First-principles data

BiZn3Y3Cs3Se8 (No. 8), middle dopant–dopant configuration
functional: DFT-HSE06
calculated width of the largest electronic gap close to E_F: 1.871 eV
calculated E_LUMO − E_HOMO: 0.042 eV

orthorhombic ZnCu2SiS4, As(S) center (site 1 of 3), site fraction 1/16
functional: LC-ωPBE
remark: doubtful
calculated width of the largest electronic gap close to E_F: 5.378 eV
observed: undoped ZnCu2SiS4 (orthorhombic, wurtzite-derived, Pmn21): band gap 3.04 eV

Ga2InTeSe2 (No. 156), S(Te) center (site 2 of 2), site fraction 1/8
functional: HSE06+D3(BJ)
calculated width of the largest electronic gap close to E_F: 1.028 eV
calculated E_LUMO − E_HOMO: 1.028 eV

BiAgBaTe3 (No. 11), Se(Te) center (6-fold site), 4.17% Se substitution
functional: DFT-PBEsol
calculated width of the largest electronic gap close to E_F: 0.775 eV
calculated E_LUMO − E_HOMO: 0.775 eV

InNiF6 (R-3), Cd substituting for In, 1 in 4
functional: r2SCAN+rVV10
remark: doubtful: the moment doesn't fit the electron count, so bands are partly filled on this k-mesh
calculated width of the largest electronic gap close to E_F: 0.653 eV
calculated E_LUMO − E_HOMO: 0.000 eV

stillwellite-type SrBPO5, V(O)^0 center (next to 1 P), cell size N_atoms = 24
functional: TPSS
calculated width of the largest electronic gap close to E_F: 5.044 eV
calculated E_LUMO − E_HOMO: 5.044 eV

GaInSc3N5 (No. 44)
functional: r2SCAN0
calculated width of the largest electronic gap close to E_F: 3.132 eV
calculated E_LUMO − E_HOMO: 3.132 eV

cinnabar (HgS), Cd(Hg) center, 8.33% Cd substitution
functional: HSE06+D3
calculated width of the largest electronic gap close to E_F: 2.267 eV
calculated E_LUMO − E_HOMO: 2.267 eV
observed: undoped HgS (cinnabar (alpha), P3121): band gap 2.1 eV (direct)

monoclinic As2Te3
functional: HSE06+D3(BJ)
calculated width of the largest electronic gap close to E_F: 0.816 eV
calculated E_LUMO − E_HOMO: 0.816 eV
observed: band gap 1.0 eV (monoclinic, 0 K)

Hg3CdSeTe3 (No. 160)
functional: DFT-HSE06
calculated width of the largest electronic gap close to E_F: 0.421 eV
calculated E_LUMO − E_HOMO: 0.421 eV

ferroelectric LiNbO3 (R3c), Si substituting for Li, 1 in 8
functional: DFT-HSE06
calculated width of the largest electronic gap close to E_F: 3.734 eV
calculated E_LUMO − E_HOMO: 0.587 eV
net spin magnetisation per cell: 3 μB
largest single-site spin moment (m_max): 0.417 μB
observed: undoped LiNbO3 (ferroelectric, R3c): optical gap 3.78 eV (direct, optical absorption)

SiP (No. 164)
functional: rev-vdW-DF2
calculated width of the largest electronic gap close to E_F: 0.474 eV
calculated E_LUMO − E_HOMO: 0.474 eV
observed: SiP (Cmc21): band gap 1.71 eV

MgLi2GeTe4 (No. 82), V(Ge)^0 center, cell size N_atoms = 32
functional: DFT-HSE06
calculated width of the largest electronic gap close to E_F: 1.120 eV
calculated E_LUMO − E_HOMO: 1.120 eV

InLiSi2O6 clinopyroxene, Pb(In) center, site fraction 1/4
functional: B3LYP
calculated width of the largest electronic gap close to E_F: 2.728 eV
calculated E_LUMO − E_HOMO: 1.538 eV
net spin magnetisation per cell: 1 μB
largest single-site spin moment (m_max): 0.310 μB

K2Pb2O3 (I213), Cl substituting for O, 1 in 12
functional: DFT-HSE06
calculated width of the largest electronic gap close to E_F: 1.490 eV
calculated E_LUMO − E_HOMO: 0.000 eV

AlGaIn6N8 (No. 156)
functional: HSE06@PBE
calculated width of the largest electronic gap close to E_F: 1.316 eV
calculated E_LUMO − E_HOMO: 1.316 eV

BeO (No. 223)
functional: LAK
calculated width of the largest electronic gap close to E_F: 5.743 eV
calculated E_LUMO − E_HOMO: 5.743 eV
observed: BeO (P63mc): band gap 10.5 eV

Lu2SrO4 (No. 63), Ca(Sr) center, site fraction 1/4
functional: r2SCAN+rVV10
calculated width of the largest electronic gap close to E_F: 3.387 eV
calculated E_LUMO − E_HOMO: 3.387 eV

Ga3BAs4 (No. 1), Si(B) center, site fraction 1/4
functional: DFT-HSE06
calculated width of the largest electronic gap close to E_F: 0.693 eV
calculated E_LUMO − E_HOMO: 0.000 eV

ordered AlP0.8As0.2 (No. 8), P(As)^0 center, cell size N_atoms = 50
functional: DFT-r2SCAN
calculated width of the largest electronic gap close to E_F: 1.868 eV
calculated E_LUMO − E_HOMO: 1.868 eV

BiGaCo2Nb2 (No. 122)
functional: DD-RSH-CAM
calculated width of the largest electronic gap close to E_F: 0.858 eV
calculated E_LUMO − E_HOMO: 0.858 eV

NiPtTi2Ge2 (No. 115), Si(Ge) center, site fraction 1/8
functional: DFT-HSE06
calculated width of the largest electronic gap close to E_F: 0.631 eV
calculated E_LUMO − E_HOMO: 0.631 eV

thortveitite-type Sc2Ge2O7, Si(Ge) center, site fraction 1/6
functional: DD-r2SCANH
calculated width of the largest electronic gap close to E_F: 7.901 eV
calculated E_LUMO − E_HOMO: 7.901 eV

Sn3Ca9O2 (No. 164), In(Sn) center (site 2 of 2), site fraction 1/6
functional: DFT-HSE06
remark: doubtful: the moment doesn't fit the electron count, so bands are partly filled on this k-mesh
calculated width of the largest electronic gap close to E_F: 0.262 eV
calculated E_LUMO − E_HOMO: 0.000 eV
net spin magnetisation per cell: 0.500 μB
largest single-site spin moment (m_max): 0.051 μB

Au2BaSiSe4 (No. 23), Sn(Si) center, site fraction 1/4
functional: HISS
calculated width of the largest electronic gap close to E_F: 1.828 eV
calculated E_LUMO − E_HOMO: 1.828 eV

MgTe (F-43m), P substituting for Te, 1 in 16
functional: r2SCAN+D4
calculated width of the largest electronic gap close to E_F: 3.079 eV
calculated E_LUMO − E_HOMO: 0.000 eV
observed: undoped MgTe (F-43m): band gap 3.5 eV (quoted in the Experimental column of Table 1)

w-boron nitride (P6$_3$mc), copper replacing boron, 1 in every 24 substituted
functional: DFT-HSE06
calculated width of the largest electronic gap close to E_F: 4.620 eV
calculated E_LUMO − E_HOMO: 0.951 eV
net spin magnetisation per cell: 2 μB
largest single-site spin moment (m_max): 0.821 μB
observed: undoped BN (phase not stated): band gap 6.4 eV (300 K, indirect)

In2Ga2AlN5 (Cm), C substituting for N (next to 2 Ga and 2 In), 1 in 25
functional: RS-DDH
calculated width of the largest electronic gap close to E_F: 1.453 eV
calculated E_LUMO − E_HOMO: 1.453 eV
net spin magnetisation per cell: 1 μB
largest single-site spin moment (m_max): 0.404 μB

NaGaBr4 (Pnma), neutral Br vacancy (site 2 of 3), 24-atom cell
functional: DFT (LDA)
calculated width of the largest electronic gap close to E_F: 1.503 eV
calculated E_LUMO − E_HOMO: 0.345 eV

CaH2O2-II, V(H)^0 center (site 2 of 2), cell size N_atoms = 40
functional: Hartree-Fock
calculated width of the largest electronic gap close to E_F: 14.13 eV
calculated E_LUMO − E_HOMO: 14.13 eV

ZnCaBaTe3 (No. 63)
functional: DFT-HSE06
calculated width of the largest electronic gap close to E_F: 2.094 eV
calculated E_LUMO − E_HOMO: 2.094 eV

Ga2Al2NP3 (Pm), Sn substituting for Al (site 1 of 4), 1 in 8
functional: DFT-HSE06
calculated width of the largest electronic gap close to E_F: 1.252 eV
calculated E_LUMO − E_HOMO: 0.000 eV